Formula; Space group; Case; Theory; Remark; Result; lab value
Sc3Sn; Pm-3m; -; MVS; -; "mean density of states in a window of roughly ±0.2 eV centred on EF 1.877 states/eV per atom; mean Fermi velocity ⟨vF⟩ 2.284 10⁵ m/s"; -
PdPb3P4; I-42m; -; HSE; -; calculated band gap Eg 0.00 eV; -
MoVGaC; P-3m1; -; r²SCAN; -; calculated band gap Eg 0.00 eV; -
CaSnZn2O4; Pmm2; -; MACE-MPA-0 (machine-learned potential); -; lowest ω_opt(Γ) (< 0 if imaginary) 83.45 1/cm; -
rutile SnO2; P42/mnm; +1.5% shear strain between [110] and [001]; GGA-PBEsol; doubtful: two programs disagree under PBEsol; calculated minimum direct band gap 1.004 eV; unstrained SnO2 (rutile, P42/mnm): band gap = 3.8 eV (powder, UV-vis-NIR diffuse reflectance)
Rh4Ni3PtGe4; P-43m; under 6 GPa; AM05; -; mean density of states in a window of roughly ±0.4 eV centred on EF 0.455 states/eV per atom; -
Cd2Zn3Se5; I-4m2; under biaxial strain of +3.6% in the (001) plane; r2SCAN+D3(BJ); -; electron effective mass m* 0.11 m0; -
NbAuGa; P-6m2; -; GGA-PBEsol; -; bulk elastic modulus 178 GPa; -
BaTiAs2; P63/mmc; on the lattice of BaHfAs2; vdW-DF2; -; calculated band gap Eg 0.00 eV; -
Sr2HfTiO6; P4/mmm; under 7.5 GPa; HSE; -; average volume per atom 12.4 Å3/atom; -
copper cadmium tin selenide (Cu2CdSnSe4); Pmm2; -; GGA-PBEsol; -; "reflectance at 589 nm 28.89 %; real part of the complex refractive index at 589 nm 2.960; extinction coefficient k at 589 nm 0.983; real part of the complex refractive index at 193 nm 1.804; extinction coefficient k at 193 nm 2.079"; -
PrVOSe2; C2/m; -1.5% (001) biaxial strain, out-of-plane dimension fixed; GGA-PBEsol; -; magnetic moment 0.80 μB per atom; -
LiZnCdGaSe4; I-4; +2.25% (110) biaxial strain, out-of-plane dimension fixed; GGA-PBEsol; -; "direction-averaged hole mass mh (harmonic mean) 0.343 m0; strain energy per atom 7.782 meV/atom; mean in-plane stress σ∥ (positive = tensile) 2.235 GPa"; -
Co3Ga2Al; I4/mmm; I4/mmm atomic arrangement with 56% mixed pairs; MS-B86bl; doubtful: it includes the strain energy of another functional's geometry; energy relative to the ordered P4/mmm structure -0.718 meV/atom; -
zinc-blende cadmium(II) telluride; -; -; Stillinger-Weber (force field); -; average volume per atom 34.4 Å3/atom; volume = 34.01 Å³/atom (diffraction)
Pd2Co3Ni2; R3m; -; GGA-PBEsol; -; magnetic moment 1.04 μB per atom; -
Ba3FeTa2O9; P-3m1; -; r²SCAN; -; "a-axis lattice constant 5.775 Å; c-axis lattice parameter 7.117 Å; density 7.867 g/cc; nearest-neighbor distance averaged over all atoms 2.168 Å; minimum first-shell coordination distance d_min of Ta 1.937 Å; longest center-to-vertex distance in the Ta coordination polyhedron 2.080 Å"; -
BaHfSb2O8; C2/m; lattice fixed to that of BaHfAs2O8; GGA-PBEsol; -; electron effective mass m* 0.46 m0; -
HgGaCl4; P-1; -; rev-vdW-DF2; -; calculated band gap Eg 2.62 eV; -
Rb2PdO2; Immm; -; DFT-LDA; -; lowest ω_opt(Γ) (< 0 if imaginary) 73.63 1/cm; -
GeSc2Se2Te2; R-3m; -; PET-OMAD-S (machine-learned potential); without LO-TO splitting; ω_max(Γ) 273 1/cm; -
C10H4Cl4N2O2; C2/c; under 1.5 GPa; DFT-LDA; -; average volume per atom 11.3 Å3/atom; C10H4Cl4N2O2 (C2/c) at ambient pressure: volume = 13.57 Å³/atom (173 K, diffraction)
La4Al3InO12; P-1; -; GGA-PBEsol; doubtful; direction-averaged hole mass mh (harmonic mean) 2.298 m0; -
InSc3STe5; Cm; -; r²SCAN; doubtful: it includes the strain energy of another functional's geometry; heat of formation -1.26 eV per atom; -
SiCP2; P1; -; GGA-PBEsol; -; energy relative to the ordered Pmn21 structure -126.9 meV/atom; -
Bi2AsSeCl; I-4m2; under 1 GPa; DFT-LDA; -; mean density of states in a window of roughly ±0.2 eV centred on EF 0.138 states/eV per atom; -
PdB2F8; C2/m; -; PBEsol+DMFT; -; "largest local d moment surviving at long times in the paramagnet 1.874 Bohr magnetons; largest instantaneous d-shell magnetic moment 1.905 Bohr magnetons"; -
ScInSi2O7; Imma; under biaxial strain of -1% in the (001) plane; HSE; -; calculated minimum direct band gap 5.306 eV; -
Lu3C2; P-3m1; lattice fixed to that of Sc3C2; PET-MAD-S 1.6 (machine-learned potential); doubtful: it relaxed to a cell whose proportions differ from the given one's by over 8%; "single-crystal elastic constant C44 64.28 GPa; ν_VRH 0.292; longitudinal acoustic velocity (polycrystalline average) 4.145 km s⁻¹; speed of sound (shear waves, polycrystal) 2.246 km s⁻¹; Debye temperature (elastic) 299.4 K"; -
HgAl4As4Se; R3m; -; r²SCAN; -; average volume per atom 23.9 Å3/atom; -
SnIBr2; C2/m; under biaxial strain of -2% in the (001) plane; r2SCANh; -; calculated minimum direct band gap 3.110 eV; -
bcc elemental antimony; -; -; HSE; -; average volume per atom 26.1 Å3/atom; Sb (R-3m): volume = 29.96 Å³/atom (4 K, diffraction)